How well do first-principles methods describe Nd2Te3 (Pnma)?

### Volume
| source | value | notes |
|---|---|---|
| experiment | 31.72 Å³/atom | 153 K, diffraction |
| DFT-PBE | 32.98 Å³/atom | calculated |
| DFT-HSE06 | 32.65 Å³/atom | calculated |
| DFT-PBEsol | 31.3 Å³/atom | calculated |
| DFT (LDA) | 30.5 Å³/atom | calculated |
| SCAN | 32.82 Å³/atom | calculated |
| PBE0 | 32.69 Å³/atom | calculated |
| LAK | 34.9 Å³/atom | calculated |
| optB86b-vdW | 32.17 Å³/atom | calculated |
| HSEsol | 31.58 Å³/atom | calculated |
| revPBE+D3 | 31.16 Å³/atom | calculated |
| rVV10 | 33.84 Å³/atom | calculated |
| DFT-r2SCAN | 33.08 Å³/atom | calculated |
| r2SCAN+D4 | 32.69 Å³/atom | calculated |
| r2SCANh | 32.99 Å³/atom | calculated |

### Density
| source | value | notes |
|---|---|---|
| experiment | 7 g/cm³ | orthorhombic, 298 K |
| experiment | 6.94 g/cm³ | orthorhombic |
| HSEsol | 7.06 g/cm³ | calculated |
| r2SCAN+rVV10 | 6.86 g/cm³ | calculated |
| DFT-r2SCAN | 6.74 g/cm³ | calculated |